Computed values

## wurtzite GaP
MACE-MPA-0 (machine-learned potential) results
volume: 21 Å³/atom
measured: GaP (F-43m): volume 20.24 Å³/atom (diffraction)

## AuCuMn2Sb2 (Cm), +0.5% uniaxial strain along [001]
PBE results
lattice constant a: 7.641 Å
lattice constant b: 4.430 Å
lattice constant c: 7.713 Å
density: 8.258 g/cm³
mean distance to the nearest neighbour: 2.660 Å
shortest distance from Mn to its first shell of neighbours: 2.634 Å

## wolframite-type ScNbO4 (P2/c)
HSEsol results
calculated band gap: 5.0 eV
measured: band gap 4.8 eV (monoclinic wolframite-type, powder, UV-vis diffuse reflectance)

## hexagonal WC (#187), +2.4% shear strain between [1-100] and [11-20]
SevenNet-0 (machine-learned potential) results
remark: without LO-TO splitting
highest zone-center phonon frequency: 469 cm-1

## Cu2GeO4 (#121), on the lattice of Cu2SiO4
r2SCAN results
density of states within about 0.2 eV of the Fermi level: 0.538 states/eV per atom

## InAl3O6 (#8), -0.5% biaxial strain in the (001) plane
PBE+D3(BJ) results
calculated smallest direct gap: 3.100 eV

## CaLa2ZrO6 (#14)
PBEsol results
density: 5.875 g/cm³
mean distance to the nearest neighbour: 2.154 Å
lattice constant a: 8.279 Å
lattice constant b: 5.771 Å
lattice constant c: 5.976 Å
β of the conventional cell: 90.11 °

## CaMg2As2 (#164)
PBE0@PBE results
calculated smallest direct gap: 2.879 eV